Computed values

* tetragonal Nb2Al [I4/mmm, no. 139]: PBEsol+DMFT long-time d-shell moment in the paramagnet (maximum over sites) 0.164 μ_B, instantaneous d-shell moment (maximum over sites) 1.748 μ_B, quasiparticle mass enhancement 1/Z 1.120
* Zr4IrRhCo2 [Amm2]: BEEF-vdW average DOS within approximately ±0.2 eV of the Fermi level 0.539 states/eV per atom
* C40 VSi2 [P6222], -1% uniaxial strain along [0001]: PBEsol atomic volume 12.4 A^3/atom [experiment: unstrained VSi2 (P6422): volume 12.82 Å³/atom (diffraction)]
* tetragonal Y2In3GaN6 [P4mm, no. 99], at 5 GPa: r2SCAN average DOS within approximately ±0.4 eV of the Fermi level 0.156 states/eV per atom
* triclinic C6H6BIO2 [P-1, no. 2], at 1 GPa: rVV10 (remark: doubtful) hole effective mass (harmonic mean over directions) 2.773 m₀
* tetragonal CuAgHgSiS4 [I-4, no. 82]: mBEEF theoretical E_gap 0.72 eV
* hexagonal SiGe [P-6m2, no. 187], -0.75% biaxial strain in the (10-10) plane: GW (G0W0 from r2SCAN) theoretical E_gap 0.96 eV [experiment: Si0.5Ge0.5 (alloy, amorphous): optical gap 1.45 eV (film, hydrogenated a-Si,Ge:H, about 50 at.% Ge, glow discharge, Tauc plot)]
* hexagonal Al2TeSe [P63mc, no. 186]: rev-vdW-DF2 minimum optical phonon frequency ω_min at the Γ point (imaginary modes negative) 17.86 1/cm
* tetragonal PbCaSn2O6 [P4/mmm, no. 123]: MACE-MPA-0 (machine-learned potential) (remark: without LO-TO splitting) maximum zone-center phonon frequency (no LO-TO splitting) 763 1/cm
* PdGe4 [Ccce]: MACE-MPA-0 (machine-learned potential) (remark: doubtful: it relaxed to a cell whose proportions differ from the given one's by over 8%) formation enthalpy -0.05 eV atom⁻¹
* trigonal KIrTe2 [P-3m1, no. 164]: GAM G_VRH 23.87 GPa, isotropic Young's modulus in the Voigt–Reuss–Hill (VRH) scheme 59.92 GPa, elastic stiffness constant C11 95.19 GPa, elastic stiffness constant C12 29.80 GPa, elastic stiffness constant C13 21.29 GPa
* tetragonal CsRb2IrO4 [I-4m2, no. 119]: LAK net magnetic moment μ 0.25 μB/atom
* tetragonal Mg3BeN2O [P4/mmm, no. 123]: MACE-MPA-0 (machine-learned potential) atomic volume 10.3 A^3/atom
* wurtzite CdTe [P63mc]: GLLB-SC hole effective mass (harmonic mean over directions) 0.243 m₀ [experiment: CdTe (F-43m): hole mass 0.63 m_e]
* MgSnAs2O8 [C2/m]: DD-PBE0 theoretical lowest direct bandgap 4.876 eV
* cubic Zn4STe3 [P-43m, no. 215]: HSE06 (remark: doubtful: the k-points may have missed a band edge, or a crossing of bands) effective mass of electrons 0.15 m₀
* monoclinic Ti2ZrMoS8 [P2/m, no. 10], -0.75% uniaxial strain along [100]: rVV10 cell length a 5.984 angstrom, b lattice parameter 3.469 angstrom, length of lattice vector c 11.58 angstrom, density 3.726 g/cm3, average nearest-neighbor distance ⟨dNN⟩ 2.464 angstrom, smallest first-neighbour distance of sulfur 2.445 angstrom
* monoclinic RePd6Au2 [C2/m, no. 12], -0.5% biaxial strain in the (010) plane: PET-OMat-S (machine-learned potential) E_strain 0.462 meV per atom, ⟨σ∥⟩ (tension positive) -0.939 GPa
* Mg3Y2Lu2Co2 [Pm]: HSE06 theoretical E_gap 0.00 eV
* cubic La3Cu4Si4 [I-43m, no. 217]: SevenNet-l3i5 (machine-learned potential) incompressibility 78 GPa
* orthorhombic Ta4Pd [Fmmm, no. 69]: MACE-MPA-0 (machine-learned potential) incompressibility 199 GPa
* IrCo6Ag5 [Cmmm]: PBEsol net magnetic moment μ 0.93 μB/atom
* monoclinic SrCa2YTe4 [P2/m, no. 10]: MACE-MPA-0 (machine-learned potential) (remark: without LO-TO splitting) maximum zone-center phonon frequency (no LO-TO splitting) 167 1/cm
* monoclinic Pd2AlSn [P21/c, no. 14], -2.4% uniaxial strain along [001], other dimensions held: r2SCAN (remark: doubtful) average DOS within approximately ±0.4 eV of the Fermi level 0.251 states/eV per atom, E_strain 6.263 meV per atom
* monoclinic SnGeBi4Te8 [C2/m, no. 12]: SCAN (remark: doubtful) hole effective mass (harmonic mean over directions) 0.126 m₀
* wurtz-stannite MgCu2SiS4, -1% biaxial strain in the (001) plane: r2SCAN effective mass of electrons 0.27 m₀
* trigonal Fr3HBr2 [P-3m1, no. 164]: HSE06 theoretical lowest direct bandgap 3.808 eV, G_VRH 4.79 GPa, isotropic Young's modulus in the Voigt–Reuss–Hill (VRH) scheme 12.27 GPa, elastic stiffness constant C11 14.09 GPa, elastic stiffness constant C12 6.02 GPa, elastic stiffness constant C13 7.10 GPa
* tetragonal UOS [P4/nmm, no. 129]: PET-OMat-S (machine-learned potential) G_VRH 60.19 GPa, isotropic Young's modulus in the Voigt–Reuss–Hill (VRH) scheme 154.3 GPa, elastic stiffness constant C11 208.4 GPa, elastic stiffness constant C12 80.51 GPa, elastic stiffness constant C13 82.85 GPa, elastic stiffness constant C33 159.0 GPa
* orthorhombic MnFe8Pt [Cmmm, no. 65]: PBEsol net magnetic moment μ 2.18 μB/atom
* monoclinic GeTiO4 [C2, no. 5], on the lattice of GeSiO4: LDA effective mass of electrons 1.70 m₀
* pyrite-type MgSe2: rev-vdW-DF2 G_VRH 31.16 GPa, isotropic Young's modulus in the Voigt–Reuss–Hill (VRH) scheme 78.25 GPa, elastic stiffness constant C11 96.32 GPa, elastic stiffness constant C12 31.92 GPa, elastic stiffness constant C44 30.49 GPa
* orthorhombic Hf2SnGeO8 [Cmmm, no. 65]: GW (G0W0 from r2SCAN) theoretical E_gap 4.02 eV